| Compound | Symmetry | lab value | Functional | Remark | Result |
|---|---|---|---|---|---|
| TaPt2Cu | No. 139 | - | r2SCAN | metallic, and in good metals electrons carry most of the heat | electronic part of the thermal conductivity at 300 K derived from the electrical resistivity via the W–F law 25 W m⁻¹ K⁻¹; bulk-to-shear modulus ratio 2.75; longitudinal sound velocity vL 4.65 km/s; transverse speed of sound 2.30 km/s; average speed of sound 2.58 km/s; T_Debye 313 K; glass limit of κ_lat 0.85 W m⁻¹ K⁻¹ |
| HfTaAl4 | No. 216 | - | r2SCAN | metallic, and in good metals electrons carry most of the heat | electronic part of the thermal conductivity at 300 K derived from the electrical resistivity via the W–F law 40 W m⁻¹ K⁻¹; bulk-to-shear modulus ratio 1.39; longitudinal sound velocity vL 5.95 km/s; transverse speed of sound 3.61 km/s; average speed of sound 3.99 km/s; T_Debye 468 K; glass limit of κ_lat 1.1 W m⁻¹ K⁻¹ |
| Nb7Ru6B8 | No. 175 | - | r2SCAN | metallic, and in good metals electrons carry most of the heat | electronic part of the thermal conductivity at 300 K derived from the electrical resistivity via the W–F law 9.6 W m⁻¹ K⁻¹; bulk-to-shear modulus ratio 1.71; longitudinal sound velocity vL 7.55 km/s; transverse speed of sound 4.33 km/s; average speed of sound 4.81 km/s; T_Debye 631 K; glass limit of κ_lat 1.8 W m⁻¹ K⁻¹ |
| half-Heusler ZrRuSb | - | - | r2SCAN | metallic, and in good metals electrons carry most of the heat | electronic part of the thermal conductivity at 300 K derived from the electrical resistivity via the W–F law 12 W m⁻¹ K⁻¹; bulk-to-shear modulus ratio 2.99; longitudinal sound velocity vL 5.08 km/s; transverse speed of sound 2.44 km/s; average speed of sound 2.75 km/s; T_Debye 296 K; glass limit of κ_lat 0.73 W m⁻¹ K⁻¹ |
| LaNiGe2Si | No. 107 | - | r2SCAN | metallic, and in good metals electrons carry most of the heat | electronic part of the thermal conductivity at 300 K derived from the electrical resistivity via the W–F law 54 W m⁻¹ K⁻¹; bulk-to-shear modulus ratio 1.79; longitudinal sound velocity vL 5.19 km/s; transverse speed of sound 2.93 km/s; average speed of sound 3.26 km/s; T_Debye 370 K; glass limit of κ_lat 0.89 W m⁻¹ K⁻¹ |
| IrPdB | No. 43 | - | r2SCAN | metallic, and in good metals electrons carry most of the heat | electronic part of the thermal conductivity at 300 K derived from the electrical resistivity via the W–F law 20 W m⁻¹ K⁻¹; bulk-to-shear modulus ratio 3.26; longitudinal sound velocity vL 5.03 km/s; transverse speed of sound 2.35 km/s; average speed of sound 2.65 km/s; T_Debye 340 K; glass limit of κ_lat 1.0 W m⁻¹ K⁻¹ |
| CaIrCu | No. 74 | - | r2SCAN | metallic, and in good metals electrons carry most of the heat | electronic part of the thermal conductivity at 300 K derived from the electrical resistivity via the W–F law 12 W m⁻¹ K⁻¹; bulk-to-shear modulus ratio 2.39; longitudinal sound velocity vL 4.46 km/s; transverse speed of sound 2.31 km/s; average speed of sound 2.59 km/s; T_Debye 299 K; glass limit of κ_lat 0.76 W m⁻¹ K⁻¹ |
| SrCr2As2 | I4/mmm | Debye temperature = 256 K (calorimetric, T^3 term of the heat capacity) | r2SCAN | metallic, and in good metals electrons carry most of the heat | electronic contribution to the thermal conductivity (WF law, PBEsol, 300 K) 17 W m⁻¹ K⁻¹; bulk-to-shear modulus ratio 1.98; longitudinal sound velocity vL 4.24 km/s; transverse speed of sound 2.33 km/s; average speed of sound 2.60 km/s; T_Debye 281 K; glass limit of κ_lat 0.65 W m⁻¹ K⁻¹ |
| YIrSi | No. 62 | - | r2SCAN | metallic, and in good metals electrons carry most of the heat | electronic part of the thermal conductivity at 300 K derived from the electrical resistivity via the W–F law 13 W m⁻¹ K⁻¹; bulk-to-shear modulus ratio 1.90; longitudinal sound velocity vL 5.20 km/s; transverse speed of sound 2.89 km/s; average speed of sound 3.22 km/s; T_Debye 367 K; glass limit of κ_lat 0.89 W m⁻¹ K⁻¹ |
| HfTiPd4Al2 | P-6m2 | - | r2SCAN | metallic, and in good metals electrons carry most of the heat | electronic part of the thermal conductivity at 300 K derived from the electrical resistivity via the W–F law 24 W m⁻¹ K⁻¹; bulk-to-shear modulus ratio 3.31; longitudinal sound velocity vL 5.06 km/s; transverse speed of sound 2.35 km/s; average speed of sound 2.64 km/s; T_Debye 310 K; glass limit of κ_lat 0.84 W m⁻¹ K⁻¹ |
| Sc2ZnAl3 | No. 194 | - | r2SCAN | metallic, and in good metals electrons carry most of the heat | electronic part of the thermal conductivity at 300 K derived from the electrical resistivity via the W–F law 23 W m⁻¹ K⁻¹; bulk-to-shear modulus ratio 1.35; longitudinal sound velocity vL 7.03 km/s; transverse speed of sound 4.29 km/s; average speed of sound 4.74 km/s; T_Debye 542 K; glass limit of κ_lat 1.3 W m⁻¹ K⁻¹ |
| Sc3Pd2Cu | No. 123 | - | r2SCAN | metallic, and in good metals electrons carry most of the heat | electronic part of the thermal conductivity at 300 K derived from the electrical resistivity via the W–F law 47 W m⁻¹ K⁻¹; bulk-to-shear modulus ratio 2.55; longitudinal sound velocity vL 5.13 km/s; transverse speed of sound 2.60 km/s; average speed of sound 2.92 km/s; T_Debye 334 K; glass limit of κ_lat 0.85 W m⁻¹ K⁻¹ |
| W3B2 | P4/mbm | - | r2SCAN | metallic, and in good metals electrons carry most of the heat | electronic part of the thermal conductivity at 300 K derived from the electrical resistivity via the W–F law 34 W m⁻¹ K⁻¹; bulk-to-shear modulus ratio 1.80; longitudinal sound velocity vL 6.06 km/s; transverse speed of sound 3.43 km/s; average speed of sound 3.81 km/s; T_Debye 503 K; glass limit of κ_lat 1.4 W m⁻¹ K⁻¹ |
| Ti2RhN | R-3m | - | r2SCAN | metallic, and in good metals electrons carry most of the heat | electronic part of the thermal conductivity at 300 K derived from the electrical resistivity via the W–F law 20 W m⁻¹ K⁻¹; bulk-to-shear modulus ratio 2.70; longitudinal sound velocity vL 6.86 km/s; transverse speed of sound 3.42 km/s; average speed of sound 3.84 km/s; T_Debye 495 K; glass limit of κ_lat 1.4 W m⁻¹ K⁻¹ |
| SrLaAgIn | No. 216 | - | r2SCAN | metallic, and in good metals electrons carry most of the heat | electronic part of the thermal conductivity at 300 K derived from the electrical resistivity via the W–F law 15 W m⁻¹ K⁻¹; bulk-to-shear modulus ratio 2.50; longitudinal sound velocity vL 3.25 km/s; transverse speed of sound 1.66 km/s; average speed of sound 1.86 km/s; T_Debye 177 K; glass limit of κ_lat 0.37 W m⁻¹ K⁻¹ |
| antiperovskite Mn3PtN | - | - | r2SCAN | metallic, and in good metals electrons carry most of the heat | electronic contribution to the thermal conductivity (WF law, PBEsol, 300 K) 6.1 W m⁻¹ K⁻¹; bulk-to-shear modulus ratio 1.61; longitudinal sound velocity vL 5.11 km/s; transverse speed of sound 2.97 km/s; average speed of sound 3.30 km/s; T_Debye 421 K; glass limit of κ_lat 1.1 W m⁻¹ K⁻¹ |